Calculated properties

hybrid DFT (HSE06) gives hexagonal AgMnS2 in No. 194 (cell parameters taken from AgNiS2) a highest spin moment of any atom of 2.107 μB. DFT (r2SCAN) predicts that tetragonal K2SnCl4I2 in No. 139 has a volumetric mass density of 3.271 g/cm3, an average nearest-neighbour interatomic distance of 2.821 angstrom, a lattice constant a of 7.420 angstrom, a c lattice constant of 10.93 angstrom and an average K-site bond length (12 nearest neighbors) of 3.765 angstrom. GAM gives tetragonal Mn3Fe3Pt2Ni2 in No. 99 a mean density of states in a window of roughly ±0.2 eV centred on E_F of 0.653 states/eV per atom, a DOS spin polarization near E_F of -40.64 % and a highest spin moment of any atom of 3.805 μB. Experimentally, AlAs (F-43m) has a smallest direct gap of 3.0 eV (approximate). SCAN predicts that cubic AlAs has a calculated minimum direct band gap of 2.540 eV. r²SCAN+rVV10 predicts that LiNiI4 in P2/m has a cell volume per atom of 29.7 Å3/atom. TM predicts that C2H7N3Se2 in P-1 (remark: doubtful: it includes the strain energy of another functional's geometry) has a formation energy per atom of 0.01 eV atom⁻¹. When Fe3Si (DO3 ordered, Fm-3m) is measured, the ordered moment is 1.35 μB (for Fe, polarized neutron diffraction). PBEsol+SOC gives Fe3Si in Fm-3m (spins alternating (110) planes) a mean density of states in a window of roughly ±0.4 eV centred on E_F of 1.170 states/eV per atom, a highest spin moment of any atom of 2.601 μB, a maximum absolute m_orb over all atomic sites of 0.050 μB and a relative energy vs. the run started from ferromagnetic order of 99.99 meV per Fe atom. TM predicts that RbIrS2 in P-3m1 has a cell volume per atom of 21.2 Å3/atom. mBEEF gives trigonal NbMo3Se6Te2 in No. 156 (remark: doubtful: it includes the strain energy of another functional's geometry) a formation energy per atom of -0.53 eV atom⁻¹. PET-OMAD-S (machine-learned potential) gives rhombohedral Cd2AsCl in No. 160 a formation energy per atom of -0.33 eV atom⁻¹. DFT (r2SCAN) predicts that trigonal NaCuCdS2 in No. 156 (at 6 GPa) has a cell volume per atom of 18.1 Å3/atom. DD-r²SCANH gives monoclinic AsNO in No. 9 a calculated minimum direct band gap of 5.963 eV. PET-OMat-S (machine-learned potential) gives orthorhombic Ce2YMn4Sn4 in No. 71 a G_Hill of 34.39 GPa, a modulus of elasticity (Hill average) of 86.03 GPa, a Poisson's ratio (Voigt–Reuss–Hill average) of 0.251, a v_L (polycrystal) of 3.785 km s⁻¹, a transverse acoustic velocity v_T in polycrystalline form of 2.183 km s⁻¹ and a θ_D from elastic constants of 256.5 K. r²SCAN+D3(BJ)-ATM predicts that monoclinic Lu2ScAlO6 in No. 12 (uniaxial [010] strain of +1.5%) has a hole conductivity effective mass (directional harmonic mean) of 1.355 m_0. LAK gives orthorhombic Ag2CdSnS2Se2 in No. 39 (remark: doubtful: it includes the strain energy of another functional's geometry) a formation energy per atom of -0.41 eV atom⁻¹. MACE-MPA-0 (machine-learned potential) gives trigonal Ba2MnZnO2SeS in No. 156 (remark: without LO-TO splitting) an ω_max(Γ) of 579 1/cm. DFT (r2SCAN) gives rhombohedral BiVF6 in No. 148 (remark: doubtful: two programs disagree under PBEsol) a cell volume per atom of 14.9 Å3/atom. DFT (r2SCAN) predicts that BaFeSb2O6 in R3 has a lowest zone-center optical phonon frequency (negative if imaginary) of -70.90 1/cm. DFT-PBEsol predicts that tetragonal SbVO4 in No. 88 has a median energy of optical transitions of 3.851 eV and a hole conductivity effective mass (directional harmonic mean) of 0.828 m_0. hybrid DFT (HSE06) predicts that orthorhombic V6CrOsRu4 in No. 71 has a formation energy per atom of -0.32 eV atom⁻¹. MACE-MPA-0 (machine-learned potential) predicts that V3MoC4 in P4/mmm (on the lattice of V3CrC4) has an elastic tensor component C44 of 162.8 GPa, a Poisson's ratio (Voigt–Reuss–Hill average) of 0.285, a v_L (polycrystal) of 10.29 km s⁻¹, a transverse acoustic velocity v_T in polycrystalline form of 5.647 km s⁻¹ and a θ_D from elastic constants of 908.8 K. MACE-MPA-0 (machine-learned potential) predicts that orthorhombic Zr2CdN in No. 63 (cell parameters taken from Zr2ZnN) has a bulk elastic modulus of 218 GPa. DFT-PBEsol gives orthorhombic Cs4Au2PSb in No. 38 a formation energy per atom of -0.49 eV atom⁻¹. hybrid DFT (HSE06) predicts that monoclinic BaYBS4 in No. 12 (cell parameters taken from BaBiBS4) has a calculated minimum direct band gap of 2.790 eV. DFT (LDA) predicts that orthorhombic Hf4InGa in No. 65 (+2.4% axial strain along [010] at fixed cross-section) has a calculated electronic band gap of 0.00 eV. HSEsol predicts that trigonal Zr5SSe9 in No. 156 has a calculated electronic band gap of 0.91 eV. PET-OMat-S (machine-learned potential) predicts that cubic IrRh3 in No. 221 has a G_Hill of 159.3 GPa, a modulus of elasticity (Hill average) of 398.7 GPa, an elastic tensor component C11 of 430.5 GPa, an elastic tensor component C12 of 186.2 GPa, an elastic tensor component C44 of 190.2 GPa and a Poisson's ratio (Voigt–Reuss–Hill average) of 0.252. DFT-PBEsol gives tetragonal CaAg2Si2 in No. 139 (+1.2% (100) biaxial strain) a mean density of states in a window of roughly ±0.2 eV centred on E_F of 0.279 states/eV per atom, a total energy per atom referenced to zero strain of 3.015 meV/atom and an average in-plane stress (tensile positive) of 2.083 GPa. hybrid DFT (HSE06) predicts that orthorhombic Ti8SnGeN4O2 in No. 44 (-3.6% (001) biaxial strain) has a calculated electronic band gap of 0.00 eV. DFT-PBEsol predicts that tetragonal Ca6SnSiO2 in No. 123 (-1.2% (110) biaxial strain) has a cell volume per atom of 20.7 Å3/atom. DFT (r2SCAN) gives elpasolite Cs2KGaF6 a calculated electronic band gap of 7.31 eV. DFT (LDA) gives trigonal Ni3Nb2S8 in No. 164 (remark: not the ground state) a net magnetization of 0.00 μB per atom.